First-principles data

r²SCAN predicts that a neutral Pd-on-Bi antisite in Pd9ZnBi2 (P4/mmm) (24-atom cell) has an average displacement of first-nearest-neighbor atoms away from the defect site of -0.038 Å and a largest atomic shift in the host crystal of 0.107 Å.
r²SCAN gives As1 Ba1 Cd1 Mg1 P1 (Cmc2_1) a crystal density of 4.975 g cm⁻³, an average nearest-neighbor distance ⟨dNN⟩ of 2.771 Å, an a-axis lattice constant of 4.253 Å, a lattice parameter b of 17.71 Å, a lattice parameter c of 6.733 Å and an average distance d_avg from Mg to the 9 nearest atoms of 3.067 Å.
r2SCAN+D3(BJ) predicts that NbSnTeS2Se (Cm) has an average S nearest-neighbor distance of 2.424 Å and an average Te nearest-neighbor distance of 2.813 Å.
PET-OMat-S (machine-learned potential) predicts that K1 Na1 Se2 Zn1 (C2/c) has a formation energy of -0.97 eV atom⁻¹.
LDA predicts that Pb at the Bi position (12-fold site) in Ba2 Bi5 Ga1 (I4mm) (1 out of 20) (remark: doubtful) has a N(E) within ~0.4 eV of EF of 0.478 states/eV per atom.
DD-RSH-CAM predicts that S at the O position (site 4 of 5) in rubidium lanthanum tungstate (C2/m) (1 out of 16) has a calculated widest gap in the density of states around EF of 4.971 eV and a calculated energy separation between the highest filled and lowest empty states of 4.971 eV.
r²SCAN predicts that the (100) Ge1 Mg1 V1 surface (P4/nmm) (5.7 Å thick film) (remark: doubtful) has a net magnetization of 0.32 μB per atom.
HSE12s predicts that In at the Cd position (site 3 of 3) in ordered Mg0.25Cd0.75Te (Pm) (1 out of 12) has a calculated widest gap in the density of states around EF of 1.346 eV and a highest spin magnetic moment among all atomic sites of 0.171 μ_B.
GGA-PBEsol predicts that Pd at the Au position in Au2 Ba1 Ga2 (I4/mmm) (1 out of 10) has an energy of substitution of -0.10 eV.
LDA predicts that Si substituting for Ga in alpha-Ga2O3 (R-3c) (1 in 16) (remark: doubtful: it includes the strain energy of another functional's geometry) has an energy of substitution of -0.22 eV.
r²SCAN predicts that a neutral Sn-on-Au antisite (9-fold site) in Al1 Au2 Ba1 Sn1 (P4/nmm) (30-atom supercell) (remark: doubtful: a label or description may not fit the structure that was computed) has a N(E) within ~0.4 eV of EF of 0.466 states/eV per atom.
HISS predicts that the (110) rock salt scandium monoselenide surface (Fm-3m) (15.3 Å thick film) has a calculated band gap Eg of 0.00 eV.
GGA-PBEsol predicts that the (10-10) Al1 Pd4 Zn1 Zr2 surface (P-3m1) (7.4 Å thick film) has a N(E) within ~0.2 eV of EF of 0.581 states/eV per atom.
LDA predicts that Zn at the In position in In1 Mg9 Sn2 (P4/mmm) (1 out of 4) has a N(E) within ~0.4 eV of EF of 0.354 states/eV per atom.
r2SCAN+SOC predicts that La at the Sr position in Ag4 Ga1 Sn3 Sr2 (C222) (1 out of 6) has a N(E) within ~0.4 eV of EF of 0.431 states/eV per atom.
As measured, KN3 (I4/mcm) has a formation enthalpy of 1.381 kJ/mol, or 0.003577 eV/atom (thermochemical measurement). LDA predicts that tetragonal potassium azide (I4/mcm) has a formation energy of -0.65 eV atom⁻¹.
r²SCAN gives Pb substituting for Sb (next to 2 Se and 4 Te) in Ge2Sb2SeTe4 (Cm) (1 in 8) an a-axis lattice constant of 13.49 Å, a lattice parameter b of 5.975 Å, a lattice parameter c of 9.503 Å, an average distance from the impurity site to the 6 nearest atoms of 3.169 Å and a relative change in volume per atom of 1.014 %.
GGA-PBEsol gives BeZnTe2 (Pmc21) a static dielectric constant ε0 of 9.8.
LAK predicts that BeCd3Te2Se2 (Cmm2) (remark: doubtful) has a directionally averaged hole effective mass (harmonic mean) of 0.634 m₀.
AM05 gives Fe2 Mn1 Ni1 (R-3m) (remark: doubtful) a N(E) within ~0.2 eV of EF of 1.335 states/eV per atom, a mean Fermi speed of 2.841 10⁵ m/s, a spin polarization near the Fermi level of -10.77 % and a highest spin magnetic moment among all atomic sites of 1.207 μ_B.
BLYP predicts that the (11-20) La1 S2 Y1 surface (R-3m) (7.9 Å thick film) (remark: doubtful: it includes the strain energy of another functional's geometry) has a surface formation energy of 0.88 J m⁻².
AM05 predicts that a neutral Tl vacancy in F6 Ta1 Tl1 (R-3) (32-atom supercell) (remark: doubtful) has a total magnetic moment per cell of 0.007 μ_B and a highest spin magnetic moment among all atomic sites of 0.001 μ_B.
r2SCAN+SOC gives Ag4 Ba1 Mg2 Zn1 (R-3m) (remark: doubtful: it includes the strain energy of another functional's geometry) a formation energy of -0.13 eV atom⁻¹.
HISS predicts that the (010) surface of Ga2PSb (C2/m) (5.5 Å film) (remark: doubtful) has a N(E) within ~0.2 eV of EF of 0.446 states/eV per atom.